Tb3SiBr3 (I4132): theory against experiment

Volume: calculated: r²SCAN+rVV10 27.12 Å³/atom | lab: 26.93 Å³/atom (293 K, diffraction)